{"formula": "Co1 Mo2 Ni1 Si2", "sg": "R-3m", "case": "(0001) in-plane biaxial strain of +2%, no out-of-plane cell relaxation", "xc": "GGA-PBEsol", "average nearest-neighbor distance [Å]": 2.381, "shortest center-to-vertex distance in the Co coordination polyhedron [Å]": 2.399, "distance from cobalt to the furthest atom in its first coordination sphere [Å]": 2.459}
{"formula": "ordered Ta5Ge1.5Si1.5", "sg": "Fmm2", "case": "uniaxial [100] strain of -1%", "xc": "WC", "density of electronic states g(E) within roughly 0.4 eV on either side of the Fermi level [states/eV per atom]": 0.373}
{"formula": "TiSi2O6", "sg": "C222", "xc": "CHGNet 0.3.0 (machine-learned potential)", "volume per atom [Å3/atom]": 16}
{"formula": "In1 O6 Sr2 Ta1", "sg": "Fm-3m", "xc": "r²SCAN", "remark": "doubtful: it includes the strain energy of another functional's geometry", "enthalpy of formation [eV per atom]": -3.0}
{"formula": "Zr5TiN6", "sg": "Pmmm", "case": "-3% biaxial strain in the (001) plane", "xc": "PET-OMat-S (machine-learned potential)", "strain energy [meV atom⁻¹]": 31.50, "half-trace of the in-plane stress tensor (compression negative) [GPa]": -15.12}
{"formula": "YTlO3", "sg": "R32", "xc": "r²SCAN", "c13 [GPa]": 101.7, "c33 [GPa]": 166.1, "c44 [GPa]": 39.69, "ν (Hill average)": 0.360, "aggregate compressional wave velocity VP [km s⁻¹]": 5.052, "polycrystalline transverse sound velocity [km s⁻¹]": 2.360}
{"formula": "S1 Sb1 Sc1 Te2", "case": "nanosheet", "xc": "HSE06", "remark": "doubtful", "CBM depth below vacuum [eV]": 4.0}
{"formula": "Ba2 In2 O5", "sg": "Ima2", "xc": "GGA-PBEsol", "cell length a [Å]": 16.53, "b [Å]": 6.135, "lattice constant c [Å]": 5.955, "calculated density [g/cm3]": 6.426, "average nearest-neighbor distance [Å]": 2.208, "experiment": "a = 16.754, b = 6.105, c = 5.973 Å (diffraction, on the paper's own axes)"}
{"formula": "Ga3AlP2As2", "sg": "Pmm2", "xc": "GFN1-xTB (tight binding)", "volume per atom [Å3/atom]": 23}
{"formula": "Nb1 S1 Se1", "sg": "P-6m2", "xc": "PBE+D3(BJ)", "enthalpy of formation [eV per atom]": -1.0}
{"formula": "ZrNi", "sg": "P4/mmm", "case": "at 7.5 GPa", "xc": "MS2", "density of electronic states g(E) within roughly 0.2 eV on either side of the Fermi level [states/eV per atom]": 1.034, "avg. Fermi velocity vF [10⁵ m/s]": 4.714}
{"formula": "Ce1 Mg1", "sg": "Pm-3m", "case": "uniaxial [001] strain of +2.4%", "xc": "MS2", "wavenumber of the lowest-lying optical phonon at the Brillouin zone centre (negative if imaginary) [cm-1]": 227.0}
{"formula": "O2 Ti1", "sg": "P3_221", "xc": "SevenNet-0 (machine-learned potential)", "volume per atom [Å3/atom]": 20, "experiment": "O2 Ti1 (P42/mnm): volume 10.41 Å³/atom (diffraction)"}
{"formula": "C1 Ge1", "sg": "P3m1", "xc": "r²SCAN+D3(BJ)", "effective mass of electrons [m0]": 0.42}
{"formula": "Al3 Ca2 Co1 O8", "sg": "P2_1", "xc": "PBE+U", "maximum site-projected spin moment [μ_B]": 3.030}
{"formula": "wurtzite AlP", "sg": "P63mc", "case": "+2% uniaxial strain along [1-100], other dimensions held", "xc": "GFN1-xTB (tight binding)", "wavenumber of the lowest-lying optical phonon at the Brillouin zone centre (negative if imaginary) [cm-1]": 95.00}
{"formula": "Hf1 Mo1 O5", "sg": "Pm", "xc": "GGA-PBE", "cell length a [Å]": 3.976, "b [Å]": 3.794, "lattice constant c [Å]": 6.567, "calculated density [g/cm3]": 6.017, "average nearest-neighbor distance [Å]": 1.888, "conventional unit-cell parameter β [deg]": 99.10}
{"formula": "Zr4WC5", "sg": "R-3m", "xc": "GGA-PBEsol", "enthalpy of formation [eV per atom]": -0.7}
{"formula": "Bi1 Sb3 Te6", "sg": "C2/m", "xc": "PET-OMat-S+D3(BJ) (machine-learned potential)", "volume per atom [Å3/atom]": 32}
{"formula": "ordered AlTe0.5Se0.5", "sg": "R3m", "xc": "PBE+D3(BJ)", "volume per atom [Å3/atom]": 27}
{"formula": "Hf1 N6 Ti3 Zr2", "sg": "C2/m", "case": "(001) in-plane biaxial strain of -1.5%, no out-of-plane cell relaxation", "xc": "r²SCAN", "density of electronic states g(E) within roughly 0.4 eV on either side of the Fermi level [states/eV per atom]": 0.404, "strain energy [meV atom⁻¹]": 11.17, "half-trace of the in-plane stress tensor (compression negative) [GPa]": -10.99}
{"formula": "Ga3As2Sb", "sg": "Cm", "xc": "PBE0@PBE", "calculated band gap [eV]": 1.4}
{"formula": "Ge1 Hf1 O8 Si2", "sg": "P3m1", "case": "at 4.5 gigapascals", "xc": "GLLB-SC", "effective mass of electrons [m0]": 0.72}
{"formula": "ordered Hf0.75Ti0.25B", "sg": "Cmmm", "xc": "GGA-PBEsol", "distance from hafnium to the furthest atom in its first coordination sphere [Å]": 2.430}
{"formula": "Hf1 O8 Ti2 Zr1", "sg": "Pmm2", "xc": "GGA-PBEsol", "enthalpy of formation [eV per atom]": -3.2}
{"formula": "Cd1 Hg3 Mg2 O6", "sg": "R3", "xc": "GGA-PBEsol", "calculated density [g/cm3]": 7.876, "average nearest-neighbor distance [Å]": 2.064, "cell length a [Å]": 5.981, "lattice constant c [Å]": 17.54, "Hg-site bond length averaged over the 4 nearest neighbours [Å]": 2.242}
{"formula": "ordered Mg0.25Zn0.75O", "sg": "I-42m", "xc": "GGA-PBE", "remark": "without LO-TO splitting", "highest phonon wavenumber at q = 0 (without LO–TO splitting) [cm-1]": 515}
{"formula": "TiCrC2", "sg": "Fd-3m", "xc": "SevenNet-0 (machine-learned potential)", "polycrystalline transverse sound velocity [km s⁻¹]": 4.349, "ΘD (elastic) [K]": 692.2}
{"formula": "C2 Mo1 Ta1", "sg": "P4/mmm", "xc": "GGA-PBE", "density of electronic states g(E) within roughly 0.2 eV on either side of the Fermi level [states/eV per atom]": 0.463, "avg. Fermi velocity vF [10⁵ m/s]": 6.871, "polycrystalline shear modulus in the Voigt-Reuss-Hill approximation [GPa]": 205.9, "Young's modulus (Voigt–Reuss–Hill average) [GPa]": 512.2, "c11 [GPa]": 601.9, "c12 [GPa]": 282.9}
{"formula": "N2 Si1 Zn1", "sg": "P3m1", "case": "+2% strain along the [0001] axis, no transverse cell relaxation", "xc": "HSE06", "calculated band gap [eV]": 1.7}
{"formula": "B2 Cr1 Ni1 Pd2", "sg": "C222", "xc": "GGA-PBE", "total magnetic moment per atom [Bohr magnetons per atom]": 0.2}
{"formula": "MoSTe", "case": "sheet, -2% uniaxial strain along a shortest lattice vector", "xc": "GGA-PBE", "reciprocal of the direction-averaged inverse hole effective mass [m0]": 3.781, "strain energy [meV atom⁻¹]": 4.498, "uniaxial membrane stress (negative in compression) [N/m]": -2.201}